First-principles data

compound, space group, case, theory, remark, result, experiment
NiCdCl4, "C2/m, monoclinic", -, LDA, -, hole effective mass (harmonic mean over directions) 1.235 m_e; VRH shear modulus G 16.68 GPa; Hill-averaged Young's modulus 43.32 GPa; largest local magnetic moment (spin contribution) 1.375 Bohr magnetons; ν_VRH 0.299, -
Mg4HgTe5, Imm2, -, LDA, doubtful: the cell isn't fully relaxed; without LO-TO splitting, top zone-centre optical mode 275 cm⁻¹, -
GaAlO3, R3c, -, PBE0, -, calculated band gap E_g 6.51 eV, "GaAlO3 (alloy, R-3c): band gap 6.45 eV (film, XPS energy-loss onset)"
In4P2AsSb, "Cm, monoclinic", -, PET-MAD-S 1.6 (machine-learned potential), -, mean atomic volume 28.5 Å^3/atom, -
Ba2NCl, "R-3m, rhombohedral", -, PBE, -, calculated band gap E_g 1.11 eV, -
InPO4, Cmmm, -, GW (G0W0 from PBE), -, calculated smallest valence-to-conduction band gap at the same k-point 2.841 eV, -
ordered MgS0.5Te0.5, "Cm, monoclinic", -, PBE, -, mean atomic volume 28.2 Å^3/atom, -
NaCl-type indium(III) arsenide, -, "biaxial ε_∥ = +0.8%, (111) plane", LDA, -, calculated band gap E_g 0.00 eV, unstrained InAs (F-43m): band gap 0.36 eV
NbVN2, P3m1, -0.5% biaxial strain in the (0001) plane, WC, -, density of states within about 0.2 eV of the Fermi energy 0.376 states/eV per atom, -
Al2Ta3Ti3C4, "P-3m1, trigonal", -, PET-OMat-S (machine-learned potential), without LO-TO splitting, top zone-centre optical mode 644 cm⁻¹, -
Mo4Ti, "R-3m, rhombohedral", under an applied pressure of 6 GPa, r2SCAN, -, density of states within about 0.2 eV of the Fermi energy 0.786 states/eV per atom, -
CdFeCo2, "Fm-3m, cubic", at the lattice parameters of Co2FeAl, PBE, -, K_0 282 GPa, -
cesium hexabromoselenate (Cs2SeBr6), "Fm-3m, cubic", -, r2SCAN, -, K_0 12 GPa, -
BiOBr, Pnma, -, r2SCAN+D4, -, direction-averaged optical dielectric constant 5.745; isotropically averaged refractive index n(λ → ∞) 2.397, "BiOBr (layered BiOBr, P4/nmm): refractive index 2.2 (nanostructure, at 1550 nm, in the basal plane, spectral ellipsometry)"
NiCo4Si10, "C2/m, monoclinic", under uniaxial strain of -2.4% in the [010] direction, optB88-vdW, -, mean atomic volume 13.1 Å^3/atom, -
GaInO3, R3c, +3% biaxial strain in the (0001) plane, PBE, -, lattice constant a 5.490 Å; lattice parameter c 13.73 Å; calculated density 6.467 g/cm³; mean nearest-neighbour (NN) spacing 2.029 Å; shortest bond length from Ga to its first coordination sphere 1.991 Å; longest center-to-vertex distance in the Ga coordination polyhedron 2.190 Å, -
NaK2Cl3, "P-3m1, trigonal", "biaxial ε_∥ = -1.2%, (0001) plane", r2SCAN+D3(BJ), -, strain energy E_s 1.089 meV/atom; average in-plane stress (σ_xx + σ_yy)/2 (tensile > 0) -0.399 GPa, -
indium(III) nitride (InN), -, "+1.5% biaxial strain in (0001), no Poisson relaxation", PET-OMAD-S (machine-learned potential), -, strain energy E_s 6.376 meV/atom; average in-plane stress (σ_xx + σ_yy)/2 (tensile > 0) 4.282 GPa, -
sphalerite (zinc(II) sulfide), -, -, WC, -, mean atomic volume 19.7 Å^3/atom, volume 19.09 Å³/atom (diffraction)
VZnF5, "C2/c, monoclinic", -, r2SCAN, -, magnetic moment 0.29 μB per atom, -
calcium zirconium oxide (CaZrO3), "Cm, monoclinic", -, GLLB-SC, doubtful, average electron effective mass 1.40 m_e, -
Al2YLaO6, "R32, rhombohedral", under uniaxial strain of -2.4% in the [0001] direction, MACE-MPA-0+D3(BJ) (machine-learned potential), -, strain energy E_s 6.949 meV/atom; longitudinal stress in uniaxial tension (+) or compression (−) -8.899 GPa, -
Mn2As, P4/nmm, -, LDA, -, magnetic moment 1.67 μB per atom, -
rubidium lead triiodide (RbPbI3), "Cmcm, orthorhombic", -, PET-MAD-S 1.6 (machine-learned potential), -, ΔE_f -1.32 eV/atom, -